Simulation summary

Li$_{6}$MgTe$_{4}$ [P6$_{3}$mc]; r2SCAN; atomic volume 25 Å^3/atom
RhAuSn3 [P3m1]; r2SCAN; atomic volume 23 Å^3/atom
Hf$_{3}$FeSi$_{3}$ [Cmcm]; r2SCAN; atomic volume 16 Å^3/atom
IrPtSi [F-43m]; r2SCAN; atomic volume 15 Å^3/atom
MnFe$_{6}$Ge$_{6}$ [P6/mmm]; r2SCAN; atomic volume 14 Å^3/atom
CuMgTe$_{2}$Se$_{2}$O$_{10}$ [P$\bar{1}$]; r²SCAN+U+rVV10; atomic volume 13 Å^3/atom
SnGe2S5 [P41212]; PBEsol; atomic volume 24 Å^3/atom
WP$_{3}$ [Pnma]; r2SCAN; atomic volume 16 Å^3/atom
BaRe2C2 [I4/mmm]; r2SCAN; atomic volume 18 Å^3/atom
LiY$_{7}$Cu$_{15}$TaO$_{32}$ [P1]; r²SCAN+U; atomic volume 11 Å^3/atom
Ni$_{16}$CuGa$_{7}$Al$_{8}$ [Cmm2]; r2SCAN; atomic volume 12 Å^3/atom
LiNb$_{8}$O$_{10}$ [Pmm2]; r2SCAN; atomic volume 12 Å^3/atom
Fe4AlSi3 [R3]; r2SCAN; atomic volume 11 Å^3/atom
Re2Se3S [P-1]; HSE06; atomic volume 23 Å^3/atom
V$_{5}$O$_{9}$ [P$\bar{1}$]; r2SCAN; atomic volume 11 Å^3/atom [experiment: volume 10.09 Å³/atom (diffraction)]
post-titanite CaGe$_{2}$O$_{5}$; r2SCAN; atomic volume 11 Å^3/atom [experiment: CaGe2O5 (P1): volume 11.28 Å³/atom (diffraction)]